{"compound": "InBCO", "system": "sheet", "method": "HSE06 hybrid DFT", "calculated bandgap energy [eV]": 2.0}
{"compound": "wurtzite MgO", "space_group": "P63mc, no. 186", "system": "+0.75% (0001) biaxial strain", "method": "PBE+D3", "strain energy [meV/atom]": 0.462, "average in-plane stress (tensile positive) [GPa]": 0.660}
{"compound": "Co3InPbS2", "space_group": "R-3m, no. 166", "system": "-3% (0001) biaxial strain", "method": "PET-OMat-S (machine-learned potential)", "strain energy [meV/atom]": 17.64, "average in-plane stress (tensile positive) [GPa]": -6.275}
{"compound": "BiNbO4", "space_group": "Cmmm, no. 65", "method": "DFT (PBEsol)", "minimum optical phonon frequency ω_min at the Γ point (imaginary modes negative) [cm-1]": -176.4}
{"compound": "MgZnO2", "space_group": "R3m, no. 160", "system": "+2.4% (0001) biaxial strain", "method": "DFT (PBEsol)", "remark": "without LO-TO splitting", "maximum zone-center phonon frequency (no LO-TO splitting) [cm-1]": 593}
{"compound": "Hf2ZrGeO8", "space_group": "P2, no. 3", "method": "DFT (PBE)", "average volume per atom [Å³/atom]": 13}
{"compound": "Al2GeGa5", "space_group": "P3m1, no. 156", "method": "r2SCAN meta-GGA", "average volume per atom [Å³/atom]": 22}
{"compound": "In2GaAlSb4", "space_group": "Pm, no. 6", "method": "DFT (PBEsol)", "average distance from the Sb site to its 4 nearest neighbors [angstrom]": 2.737}
{"compound": "MgZn3Te4", "space_group": "Amm2, no. 38", "system": "under biaxial strain of +1.5% in the (001) plane, other dimensions fixed", "method": "PET-OMat-S (machine-learned potential)", "strain energy [meV/atom]": 3.707, "average in-plane stress (tensile positive) [GPa]": 1.232}
{"compound": "HfTaNb2C4", "space_group": "C2/m, no. 12", "system": "-3% (001) biaxial strain", "method": "DFT (PBEsol)", "DOS within ~0.2 eV of EF [states/eV per atom]": 0.316, "strain energy [meV/atom]": 48.50, "average in-plane stress (tensile positive) [GPa]": -23.35}
{"compound": "ZrHfO4", "space_group": "I-4m2, no. 119", "system": "+1.5% (001) biaxial strain", "method": "optB88-vdW", "conduction-band effective mass [m_0]": 0.63}
{"compound": "InBi", "space_group": "P4/nmm, no. 129", "system": "+1.2% [001] uniaxial strain", "method": "DFT (PBE)", "DOS within ~0.2 eV of EF [states/eV per atom]": 0.281, "average band velocity magnitude at EF [10⁵ m/s]": 6.515, "strain energy [meV/atom]": 0.209, "tension-positive uniaxial stress [GPa]": 0.219}
{"compound": "LuBiAl2O6", "space_group": "P4/mmm, no. 123", "system": "P = 10 GPa", "method": "MACE-MPA-0+D3(BJ) (machine-learned potential)", "remark": "without LO-TO splitting", "maximum zone-center phonon frequency (no LO-TO splitting) [cm-1]": 851}
{"compound": "SnTi3C2Ge2", "space_group": "P3m1", "method": "DFT (PBE)", "density [g cm⁻³]": 5.083, "average nearest-neighbor distance ⟨dNN⟩ [angstrom]": 2.231, "lattice constant a [angstrom]": 3.312, "lattice parameter c [angstrom]": 14.84, "mean radius of the first coordination shell around the titanium site [angstrom]": 2.448}
{"compound": "CoNiSi4", "space_group": "P4/mmm, no. 123", "system": "-2% [001] uniaxial strain", "method": "DFT (PBE)", "DOS within ~0.2 eV of EF [states/eV per atom]": 0.184, "strain energy [meV/atom]": 1.925, "tension-positive uniaxial stress [GPa]": -2.390}
{"compound": "rock salt MgS", "system": "-0.5% [001] uniaxial strain", "method": "RPBE", "average volume per atom [Å³/atom]": 18, "observed": "unstrained MgS (Fm-3m): volume = 17.61 Å³/atom (diffraction)"}